According to PBEsol, TiV₃O₈ (titanium vanadium oxide) (No. 12) (+0.75% shear strain between [100] and [010]) has a near-Fermi-level density of states (DOS, window half-width ≈ 0.4 eV) of 0.504 states/eV per atom, a spin polarization around the Fermi energy of 78.84 %, a highest spin magnetic moment among all atomic sites of 0.769 μ_B, a strain energy of 0.232 meV atom⁻¹ and a shear stress of 0.938 GPa. At the GFN1-xTB (tight binding) level, GaAl₂As₃ (gallium aluminum arsenide) (No. 156) shows a mean atomic volume of 22.4 Å³/atom. According to HSEsol, cuprite cuprous oxide (-1.5% uniaxial strain along [001]) has a calculated E_g (direct) of 1.866 eV. Experimentally, unstrained Cu2O (Pn-3m) has a band gap of 2.17 eV (300 K, direct). At the B3LYP level, K2NiF4-type strontium orthotitanate (-1.5% biaxial strain in the (100) plane) shows a calculated electronic band gap of 3.81 eV. In the lab, unstrained Sr2TiO4 (Ruddlesden-Popper n=1 layered perovskite, tetragonal, I4/mmm) shows a band gap of 3.33 eV (powder, UV-Vis diffuse reflectance). According to r2SCAN, BYNO (No. 225) (+1.5% biaxial strain in the (110) plane) (remark: without LO-TO splitting) has a maximum zone-center phonon frequency (no LO-TO splitting) of 789 cm^-1. Experiment gives unstrained Ba2YNbO6 (Fm-3m) a highest zone-centre phonon of 806 cm⁻¹ (powder, Raman). At the PBE+D3(BJ) level, InGaSSe (P-6m2) shows a mean atomic volume of 25.0 Å³/atom. At the PBE level, CoNi2Cu (Cmmm) shows a near-Fermi-level density of states (DOS, window half-width ≈ 0.2 eV) of 1.268 states/eV per atom, an average Fermi velocity of 2.340 10⁵ m/s, a spin polarization around the Fermi energy of -72.67 %, a highest spin magnetic moment among all atomic sites of 1.714 μ_B, a direction-averaged Drude plasma frequency of 5.890 eV and a mean ρ_0 × λ over crystal directions of 6.685 10⁻¹⁶ Ω m². At the r2SCAN level, ordered Sn₀.₂₅Si₀.₇₅ (No. 156) (at 1.5 GPa) shows a cell length a of 3.976 angstrom, a unit cell dimension c of 26.71 angstrom, a theoretical density of 3.686 g/cm^3 and an average nearest-neighbor distance of 2.419 angstrom. According to PET-OMat-S (machine-learned potential), PtNi₃SiGe₃ (No. 6) (-3.6% biaxial strain in the (001) plane) has a mean atomic volume of 13.8 Å³/atom. At the r2SCAN level, KSnO3 (P4mm) (+1.8% shear strain between [100] and [001]) shows an average nearest-neighbor distance of 2.149 angstrom, a shortest Sn–neighbor distance in the first coordination shell of 1.944 angstrom and a longest Sn bond length in the first coordination shell of 2.028 angstrom. According to GFN1-xTB (tight binding), rutile titanium dioxide has a mean atomic volume of 9.3 Å³/atom. In experiments on it, the volume is 10.41 Å³/atom (diffraction). According to LDA, ErV2CoH6 (Amm2) (remark: not the ground state) has a theoretical density of 7.497 g/cm^3, an average nearest-neighbor distance of 1.702 angstrom, a cell length a of 4.435 angstrom, a length of lattice vector b of 3.270 angstrom, a unit cell dimension c of 10.21 angstrom and a mean distance between the erbium site and the 7 closest atoms of 2.135 angstrom. At the HSE06@PBE level, a sheet of BiSb3Se3Te3 (+3% uniaxial strain in its plane, at right angles to a shortest lattice vector) (remark: doubtful) shows a CBM depth below vacuum of 4.64 eV. According to PET-MAD-S 1.6 (machine-learned potential), HfWSbP (No. 44) (+1.2% biaxial strain in the (001) plane) has a strain energy of 4.509 meV atom⁻¹ and an average in-plane stress (tensile positive) of 3.163 GPa. At the PBE level, CdGaGeH (No. 156) shows a theoretical density of 5.680 g/cm^3, a cell length a of 4.006 angstrom, a unit cell dimension c of 5.380 angstrom and a mean distance between the cadmium site and the 3 closest atoms of 2.469 angstrom. At the PBEsol level, NiW intermetallic (No. 123) (on the lattice of NiFe) shows an average nearest-neighbor distance of 2.468 angstrom and a mean distance between the tungsten site and the 12 closest atoms of 2.478 angstrom.